Calculated properties

Task: estimate the r²SCAN result for the (001) surface plane of CaO$_{6}$V$_{2}$ in C2/c (5.6 Å film).
Answer: surface formation energy 0.50 J m-2

Task: estimate the r²SCAN result for $\mathrm{Hf_{Y}}$ (14-fold site) in Ir$_{3}$Y$_{5}$ in P6$_{3}$/mcm (1 in 20).
Answer: unit-cell edge length a 8.287 Å, c lattice constant 6.234 Å, mean distance between the dopant and its 14 nearest neighbours 3.140 Å and relative change in mean atomic volume -0.850 %

Q: What does PBEsol give for a neutral Al vacancy (site 1 of 4) in Mg3LaAl8 in P3 (36-atom cell)?
A: The mean density of states in a window of roughly ±0.4 eV centred on E$_{F}$ is 0.452 states/eV per atom.

Q: What does TASK give for Ca2BN2Cl in Pnma?
A: The calculated smallest valence-to-conduction band gap at the same k-point is 5.487 eV.
Experiment gives Ca2BN2Cl (Pnma) a band gap of 3.99 eV (powder, diffuse reflectance).

Task: estimate the r²SCAN result for the (001) surface of Cr2Rh3Pt4 in C2/m (22.9 Å film) (remark: not the ground state; doubtful).
Answer: average nearest-neighbor distance 2.670 Å, extent of the slab's atomic coordinates along the surface normal 22.13 Å and minimum interatomic distance 2.605 Å

Task: estimate the r2SCAN+rVV10 result for $\mathrm{In_{Tl}}$ in AgF$_{6}$Na$_{2}$Tl in R3 (1 in 4).
Answer: substitution energy E$_{sub}$ -3.22 eV

Task: estimate the SevenNet-l3i5 (machine-learned potential) result for neutral $\mathrm{V_{Nb}}$ (next to 8 Ge and 2 Si) in ordered TiNbGe$_{3.5}$Si$_{0.5}$ in C2 (24-atom cell, from the pure elements).
Answer: formation energy 2.56 eV

Task: estimate the MACE-MPA-0 (machine-learned potential) result for OSc$_{3}$ in R$\bar{3}$c.
Answer: shear modulus (VRH average) 51.17 GPa, polycrystalline Young's modulus (Hill) 129.2 GPa, elastic stiffness coefficient c$_{11}$ 159.1 GPa, elastic stiffness coefficient c$_{12}$ 63.44 GPa, elastic stiffness coefficient c$_{13}$ 51.17 GPa and elastic stiffness coefficient c$_{33}$ 168.2 GPa

Q: What does HSE06 give for a sheet of Zr2Se3Te?
A: The electron affinity χ is 4.94 eV.

Q: What does HSE06 give for the (11-20) surface of TiMo2RuN4 in P-3m1 (7.1 Å film)?
A: The work function φ is 4.21 eV.

Q: What does HSE06 give for $\mathrm{Bi_{P}}$ in 3C-GaP (6.25% Bi)?
A: The calculated largest gap near E$_{F}$ is 1.833 eV and the calculated energy gap between occupied and unoccupied states is 1.833 eV.
As measured, undoped GaP (zinc-blende, F-43m) has a band gap of 2.3 eV (indirect).

Q: What does HSE12s give for the (001) surface plane of HfSbY in P4/nmm (8.1 Å film) (remark: doubtful)?
A: The mean density of states in a window of roughly ±0.2 eV centred on E$_{F}$ is 0.504 states/eV per atom.